First-principles data

## YLa6Se8 in Fm-3m
HSE06 results
remark: without LO-TO splitting
ω_max(Γ): 186 cm⁻¹

## SrB2F8 in P-3m1
HSE06 results
calculated minimum vertical band gap: 10.39 eV

## FeRh4 in R-3m
PET-OMat-S (machine-learned potential) results
Hill-averaged shear modulus G_H: 119.8 GPa
polycrystalline Young's modulus (Hill): 292.3 GPa
second-order elastic constant C11: 356.6 GPa
second-order elastic constant C12: 84.59 GPa
second-order elastic constant C13: 75.28 GPa
second-order elastic constant C33: 382.8 GPa

## Hg2PbSe2Te in P3m1
HSE06 results
calculated E_gap: 0.00 eV

## SrCsP in P4/nmm
LDA (VWN) results
orientationally averaged effective hole mass (harmonic average): 0.954 mₑ

## Os2PuGe2 in I4/mmm
PET-OMat-S (machine-learned potential) results
cell volume per atom: 18.2 Å3/atom

## SnCl2F in I4/mmm
GW (G₀W₀@HSE06) results
calculated minimum vertical band gap: 4.593 eV

## TiZnCu2Se4 in I-42m
SevenNet-0 (machine-learned potential) results
lowest optical phonon frequency at Γ (imaginary shown as negative): 35.31 cm⁻¹

## CuMo2Al3 in P4/mmm
PET-OMAD-S (machine-learned potential) results
cell volume per atom: 14.6 Å3/atom

## OsS2 in Pnnm
PET-OMAD-S+D3(BJ) (machine-learned potential) results
cell volume per atom: 14.9 Å3/atom
expt.: OsS2 (Pa-3): volume = 14.79 Å³/atom (diffraction)

## Zn5Se4Te in R3m
SevenNet-0 (machine-learned potential) results
Hill-averaged shear modulus G_H: 19.08 GPa
polycrystalline Young's modulus (Hill): 51.22 GPa
second-order elastic constant C11: 84.98 GPa
second-order elastic constant C12: 41.63 GPa
second-order elastic constant C13: 35.02 GPa
second-order elastic constant C33: 93.33 GPa

## Au2InGa2 in P63/mmc, +2% uniaxial strain along [0001]
r2SCAN results
cell parameter a: 4.190 Å
lattice constant c: 13.35 Å
mass per unit volume: 10.61 g/cc
average distance from each atom to its closest neighbor: 2.670 Å
shortest Au–neighbor distance in the first coordination shell: 2.626 Å
distance from Au to its farthest first-shell neighbor: 3.001 Å
expt.: unstrained Au2InGa2 (P63/mmc): a = 4.205, c = 12.967 Å (powder X-ray diffraction)

## PbZr2La in Cmcm
PBEsol results
cell volume per atom: 27.3 Å3/atom

## C8H10ClN3O in P-1, 1 GPa
LDA results
calculated E_gap: 2.68 eV

## Sb2O3 in P63mc
HSE06 results
calculated minimum vertical band gap: 1.671 eV
expt.: Sb2O3 (Pccn): band gap = 3.32 eV (powder, UV-Vis diffuse reflectance)

## Al3Ru4Ti in P4/mmm
mBEEF results
remark: doubtful: it includes the strain energy of another functional's geometry
ΔH_f: -0.87 eV per atom